Calculated properties

Crystal	Space group	Case	Method	Result	experimental value
AgGaTeSe	I212121, orthorhombic	temperature: 300	Boltzmann equation in PET-MAD, on a structure that the potential relaxed and DFT didn't	average lattice thermal conductivity at 300 K from the Boltzmann transport equation with a machine-learned potential 0.80 W/mK; maximum directional lattice thermal conductivity κ_lat at T = 300 K (BTE with MLIP force constants) 0.90 W/mK; Boltzmann-transport lattice thermal conductivity κl along the poorest-conducting direction at 300 K from a machine-learned force field 0.74 W/mK; MLIP-based Boltzmann-transport lattice thermal conductivity anisotropy (highest/lowest direction) at 300 K 1.23; isotropic average of κl at 300 K in the absence of isotopic disorder (MLFF-based Boltzmann transport calculation) 0.80 W/mK; MLIP-predicted mean relative line width of the phonon modes at 300 K from the Peierls-Boltzmann equation 4.41 %	-
La4TaN5	I4/m, tetragonal	-	DFT-r2SCAN	density 8.19 g/cm³; E_hull (compound itself excluded from the hull) 117 meV atom⁻¹; cohesion energy 6.17 eV atom⁻¹; density of states at the Fermi level 0.29 per eV per atom	-
CsNdCdTe3	Cmcm, orthorhombic	-	r2SCAN+rVV10	lattice thermal conductivity along the a axis at 300 K from the Boltzmann transport equation with r2SCAN 1.41 W/mK; lattice thermal cond. κ_latt ∥ b (T = 300 K, r2SCAN, Boltzmann eq.) 0.40 W/mK; c-axis lattice thermal conductivity at 300 K from the Boltzmann transport equation with r2SCAN 0.91 W/mK; phonon mean-free-path at a normalised accumulated thermal conductivity of 0.5 at 300 K (Peierls–Boltzmann equation, r²SCAN) 14.0 nm; Tr(κL)/3 of the isotopically pure material at 300 K (BTE, r2SCAN functional) 0.91 W/mK; Γ_4ph/Γ_total of heat-carrying phonons at 300 K (r2SCAN, BTE) 13.3 %	-
CrB-type tantalum monoboride	-	-	DFT-r2SCAN	ratio of the two largest principal plasma energies (smaller/larger) 1; fraction of incident solar radiation absorbed by a flat surface 42 %; light transmittance τv of a layer of thickness 10 nm under daylight illumination 23.6 %; Q_LSP (−ε′/ε″) at 555 nm 0.04; optical reflectance for 555 nm light 54 %; ΔR between polarizations at 555 nm 1 points	-
Mn17Fe12 (110)	I-43m, cubic	-	DFT-r2SCAN	work function Φ 4.13 eV	-
Ba3Lu2O6 (101)	I4/mmm, tetragonal	-	DFT-PBEsol	surface energy γ 0.69 J m⁻²	-
ZrRu3C	Pm-3m	-	DFT-r2SCAN	density 9.99 g/cm³; E_hull (compound itself excluded from the hull) 28 meV atom⁻¹; cohesion energy 6.80 eV atom⁻¹; density of states at the Fermi level 0.27 per eV per atom	-
Hf2Sb3Te	P21/m, monoclinic	-	Meep, on r2SCAN+rVV10	WGP ER (λ = 193 nm) 17.4 dB; 193 nm transmittance as a wire-grid polarizer 34 %	-
Na2BaSiS4	I-42m, tetragonal	-	DFT-r2SCAN	magnetization M 0.00 μB per atom	-
defect chalcopyrite cobalt thiogallate	-	-	DFT-HSE06	birefringence Δn (λ = 193 nm, HSE06 bands) 0.033; n(193 nm, HSE06) 2.78	-
SrCuO2	Cmcm	-	r2SCAN+U	E_form -1.99 eV atom⁻¹	-
PbCu2FeTe4	I-42m, tetragonal	-	DFT-HSE06	theoretical electronic band gap 0.00 eV	-
BaCaSn	Pnma, orthorhombic	-	r2SCAN's bands fitted to HSE06's (with spin-orbit coupling)	HSE06+SOC band gap of the bands used 0.57 eV	-
Zr5As2Te4	R-3m, rhombohedral	-	the bands' velocities (r2SCAN, with PBEsol's spin-orbit correction)	plasma energy ħω_p calculated with r2SCAN, including any SOC shift 1.93 eV	-
BaCu2SnSe4 (CBTSe)	Ama2, orthorhombic	temperature: 300	DFT-HSE06	lattice contribution to the thermal conductivity at 300 K, maximum over all directions (Boltzmann transport, HSE06) 1.30 W/mK; isotopically pure mean κL at 300 K (HSE06, BTE) 1.15 W/mK; τ_4ph⁻¹/τ_tot⁻¹ for heat-carrying phonons at T = 300 K (HSE06, Boltzmann equation) 7.5 %; phonon mean-free-path at a normalised accumulated thermal conductivity of 0.5 at 300 K (Peierls–Boltzmann equation, HSE06) 32.7 nm; κph(300 K) along a from HSE06 Boltzmann transport calculations 1.18 W/mK; BTE-calculated LTC along the b axis at 300 K using HSE06 0.94 W/mK	-
CuCd2GaTe4	I-4, tetragonal	-	r2SCAN+rVV10	density 5.91 g/cm³; E_hull (compound itself excluded from the hull) 12 meV atom⁻¹; cohesion energy 2.89 eV atom⁻¹	-
zinc blende boron arsenide	-	-	r2SCAN+rVV10	mean atomic volume 13.6 A^3/atom	volume 13.63 Å³/atom (diffraction)
CuV2O6 (copper metavanadate)	P-1, triclinic	-	Boltzmann equation in r2SCAN+U	off-diagonal share of the phonon thermal conductivity at 300 K in an r2SCAN+U BTE calculation 7.59 %; mean fractional phonon linewidth ⟨Γ/ω⟩ at T = 300 K from r²SCAN+U 2.8 %	-
Nb2O2(S2O5)(SO3)2	Pc, monoclinic	-	DFT-r2SCAN	mean atomic volume 14.2 A^3/atom	-
Hf3GeN	Cmcm	-	Ziman's formula (on r2SCAN's electron-phonon coupling, with PBEsol's spin-orbit correction)	phonon-limited temperature coefficient of resistivity α (300 K) 0.383 % per K	-
Mg2GaSbN4 (010)	Pmn21, orthorhombic	-	DFT-r2SCAN	ionisation energy 4.93 eV	-
CsPdSn	Pnma, orthorhombic	-	r2SCAN+rVV10	magnetization M 0.00 μB per atom	-
SrLaMgRuO6	Pc, monoclinic	-	HSE06, on the structure from r2SCAN	high-frequency dielectric constant 4.87	-
SiSb	C2/m, monoclinic	-	r2SCAN+D4	maximum over directions of the lattice thermal conductivity (LTC) at 300 K using r²SCAN with a dispersion correction 25.0 W/mK	-